DFT results

SnPb2CGe2 (P3m1) by rev-vdW-DF2 -> density of electronic states g(E) within roughly 0.2 eV on either side of the Fermi level 0.398 states/eV per atom
ordered Ta0.5Nb0.5C (P4/mmm, No. 123), biaxially strained by +2% in the (110) plane, cell otherwise fixed by DFT (PBEsol) -> density of electronic states g(E) within roughly 0.2 eV on either side of the Fermi level 0.349 states/eV per atom, mean Fermi velocity ⟨v_F⟩ 8.372 10⁵ m/s, E(ε) − E(0) 21.97 meV per atom, mean in-plane normal stress in the tension-positive convention 15.23 GPa
InCuF2Cl2 (P4mm, No. 99), with the lattice vectors of LuCuF2Cl2 by PBE+D3(BJ) -> density of electronic states g(E) within roughly 0.2 eV on either side of the Fermi level 0.239 states/eV per atom
TiHf3C3N (R3m, No. 160), -1% equibiaxial strain in (0001) by DFT (PBE) -> density of electronic states g(E) within roughly 0.2 eV on either side of the Fermi level 0.148 states/eV per atom, E(ε) − E(0) 4.242 meV per atom, mean in-plane normal stress in the tension-positive convention -5.741 GPa
thulium nitride (TmN) (Fm-3m, No. 225) by DFT (PBE) -> density of electronic states g(E) within roughly 0.2 eV on either side of the Fermi level 3.506 states/eV per atom, mean Fermi velocity ⟨v_F⟩ 0.724 10⁵ m/s, spin polarisation of the electronic states near the Fermi level -92.96 %, maximum local spin moment 1.715 μ_B
Mg3PbS4 (Pm-3m, No. 221), with the lattice vectors of Mg3CdS4 by LAK -> density of electronic states g(E) within roughly 0.2 eV on either side of the Fermi level 0.017 states/eV per atom
Rh (Fm-3m) by PBE+SOC -> density of electronic states g(E) within roughly 0.2 eV on either side of the Fermi level 1.373 states/eV per atom, mean Fermi velocity ⟨v_F⟩ 5.703 10⁵ m/s
MgY2C2 (P-6m2, No. 187), with the lattice vectors of MgSc2C2 by DFT (PBE) -> density of electronic states g(E) within roughly 0.2 eV on either side of the Fermi level 0.040 states/eV per atom
WP (P-6m2) by DFT (PBE) -> density of electronic states g(E) within roughly 0.2 eV on either side of the Fermi level 0.401 states/eV per atom, mean Fermi velocity ⟨v_F⟩ 6.564 10⁵ m/s
Mo2CoNi2 (I4mm, No. 107) by PW91 -> density of electronic states g(E) within roughly 0.2 eV on either side of the Fermi level 1.024 states/eV per atom, spin polarisation of the electronic states near the Fermi level -47.42 %, maximum local spin moment 1.159 μ_B
TaWSi2C4 (P3m1, No. 156), biaxially strained by -2.4% in the (0001) plane, cell otherwise fixed by DFT (PBE) -> density of electronic states g(E) within roughly 0.2 eV on either side of the Fermi level 0.420 states/eV per atom, E(ε) − E(0) 22.09 meV per atom, mean in-plane normal stress in the tension-positive convention -12.63 GPa
hexagonal GeSb2Te4 (R-3m) by RPBE (remark: doubtful) -> density of electronic states g(E) within roughly 0.2 eV on either side of the Fermi level 0.306 states/eV per atom
fcc tin by PW91 -> density of electronic states g(E) within roughly 0.2 eV on either side of the Fermi level 0.530 states/eV per atom, mean Fermi velocity ⟨v_F⟩ 14.98 10⁵ m/s
NbMo (Cmmm, No. 65) by rev-vdW-DF2 -> density of electronic states g(E) within roughly 0.2 eV on either side of the Fermi level 0.668 states/eV per atom
Cu4SbAs (P4mm), +2.25% biaxial strain in the (001) plane, other dimensions held by DFT-LDA -> density of electronic states g(E) within roughly 0.2 eV on either side of the Fermi level 0.356 states/eV per atom
T′-Pr2CuO4 (I4/mmm), +1.6% biaxial strain in the (001) plane by DFT (PBE) -> density of electronic states g(E) within roughly 0.2 eV on either side of the Fermi level 1.734 states/eV per atom, spin polarisation of the electronic states near the Fermi level 95.28 %, maximum local spin moment 1.714 μ_B, E(ε) − E(0) 7.240 meV per atom, mean in-plane normal stress in the tension-positive convention 5.662 GPa [experiment: unstrained Pr2CuO4 (I4/mmm): ordered moment 0.4 μB (for Cu, neutron diffraction)]